Simulation summary

DFT-PBEsol gives Mg substituting for Ca in CaNbPd6 (space group P4/mmm) (1 in 4) an energy of substitution of 0.04 eV. DFT-HSE06 predicts that the neutral Co vacancy in Ag$_{3}$CuCo$_{2}$Sn$_{2}$ (space group #166) (32-site supercell, all Δμ = 0 relative to the elemental phases) (remark: doubtful: it includes the strain energy of another functional's geometry) has a formation enthalpy of -0.24 eV. DFT-HSE06 gives the (110) surface of Mg$_{5}$La$_{2}$Y (space group #139) (5.2 Å thick) (remark: doubtful: it includes the strain energy of another functional's geometry) a surface energy γ of 0.81 J m-2. r2SCAN+rVV10 gives the (001) surface of FrCdI$_{3}$ (space group #12) (12.2 Å thick) a surface energy γ of 0.12 J m-2. DFT-HSE06 predicts that NbPtGe (space group #62) has a calculated band gap E$_{g}$ of 0.00 eV. In the lab, it shows a band gap of 0 eV (metallic, no gap). PET-OMat-S (machine-learned potential) predicts that the (100) surface of MnCo5Ga2 (space group I4/mmm) (6.0 Å film) has a surface energy γ of 1.71 J m-2. DFT (LDA) predicts that CrMn3Te8 (space group R-3m) has a density of states N(E) averaged over approximately E$_{F}$ ± 0.4 eV of 0.541 states/eV per atom, a spin polarization around the Fermi energy of 15.61 % and a largest local magnetic moment (spin contribution) of 3.164 μ_B. r2SCAN+SOC gives AgNbSe3 (space group Cmcm) a calculated band gap E$_{g}$ of 0.00 eV. DFT-r2SCAN gives the (010) surface of W$_{2}$CoNi (space group #12) (6.9 Å thick) (remark: doubtful: it includes the strain energy of another functional's geometry) a surface energy γ of 2.49 J m-2. DFT-HSE06 predicts that Cu-site Ni in Pt$_{2}$CuAl (space group #123) (sublattice concentration 1/8) has an energy of substitution of 0.29 eV. DFT-r2SCAN gives a (110)-oriented film of Ru$_{2}$Co$_{2}$NiSi$_{10}$ (around 9 Å in thickness, indices relative to the ordered structure's axes, outermost Co exchanged for W) a calculated band gap E$_{g}$ of 0.00 eV. r2SCAN+SOC predicts that a neutral Ti-on-Zr antisite defect in ZrTiCSe (space group #186) (32-atom host supercell) has a density of states N(E) averaged over approximately E$_{F}$ ± 0.4 eV of 0.295 states/eV per atom. r2SCAN+rVV10 predicts that WCo$_{5}$Pt$_{6}$ (space group #65) has a calculated band gap E$_{g}$ of 0.00 eV. DFT-PBEsol predicts that the (11-20) surface of Ti4SnPN2 (space group P-6m2) (4.7 Å film) has a work function φ of 3.71 eV. r2SCAN+D3(BJ)-ATM predicts that the (110) surface of Ti$_{4}$Mo (space group #87) (10.1 Å thick) has a work function φ of 3.48 eV. DFT-HSE06 gives the (10-10) surface of YNi$_{2}$Ge (space group #194) (10.5 Å thick) a calculated band gap E$_{g}$ of 0.00 eV. SevenNet-0 (machine-learned potential) predicts that the neutral In vacancy (next to 4 Sb) in In$_{3}$Ga$_{3}$PSb$_{5}$ (space group #25) (24-site supercell, all Δμ = 0 relative to the elemental phases) has a formation enthalpy of 1.19 eV. DFT-PBEsol predicts that the (101) surface of PuIn (space group P4/mmm) (10.5 Å film) has a density of states N(E) averaged over approximately E$_{F}$ ± 0.2 eV of 2.725 states/eV per atom, a spin polarization around the Fermi energy of 85.61 % and a largest local magnetic moment (spin contribution) of 5.306 μ_B. r2SCAN+D3(BJ) gives a two-dimensional structure of RuSe$_{2}$ (space group #12) (layer count 2) a calculated direct band gap of 0.557 eV. DFT-r2SCAN gives the (100) surface of NbRhPtCu (space group #119) (5.9 Å thick) a work function φ of 4.64 eV. DFT (LDA) gives Ni$_{6}$TiSi$_{3}$Ge (space group #38) (remark: doubtful: it includes the strain energy of another functional's geometry) a formation energy referenced to the P-6m2 phases of Ni$_{6}$TiGe$_{4}$ and Ni$_{6}$TiSi$_{4}$ of -6.288 meV/atom. BEEF-vdW gives the neutral Co vacancy in ScCo$_{2}$In (space group #123) (32-site supercell, all Δμ = 0 relative to the elemental phases) (remark: doubtful: it includes the strain energy of another functional's geometry) a formation enthalpy of 0.62 eV. HSE06+D3(BJ) gives Ta4Se3S5 (space group Cm) a calculated band gap E$_{g}$ of 0.00 eV. SOGGA11 predicts that Lu substituting for Ta in Ta2Si (space group I4/mcm) (1 in 16) has a density of states N(E) averaged over approximately E$_{F}$ ± 0.4 eV of 0.602 states/eV per atom.